| formula | space group | case | functional | remark | result | lab value |
|---|---|---|---|---|---|---|
| CaMgGe3 | Pm-3n | (211) surface | DFT-r2SCAN | - | surface energy per unit area 0.41 J/m^2 | - |
| CaFe2(PO4)2(OH) | Pbam | - | r2SCAN+U | - | V/N 11.1 A^3/atom | volume = 10.98 Å³/atom (diffraction) |
| (110)-oriented Mg30SnTe32 surface | P-43m | - | r2SCAN+rVV10 | may be polar | surface energy per unit area 0.46 J/m^2 | - |
| Cd15Ga16SnO16N16 | P1 | - | DFT-HSE06 | - | enthalpy of formation -0.78 eV/atom | - |